GGA-PBE gives Si1 Sn1 (C2/c) a frequency of the lowest Γ-point optical mode (negative values denote imaginary frequencies) of 56.92 cm-1. vdW-DF-cx predicts that Ge1 Mg1 N2 (R3m) has a frequency of the lowest Γ-point optical mode (negative values denote imaginary frequencies) of 144.4 cm-1. GW (G0W0@PBE) gives As1 Mg3 P1 (Pmm2) (+3% biaxial strain in the (001) plane) a calculated band gap E_g of 1.81 eV. GGA-PBEsol gives cubic BaPbO3 a volume per atom of 15.8 Å³ per atom. Experiment gives BaPbO3 (C2/m) a volume of 15.47 Å³/atom (diffraction).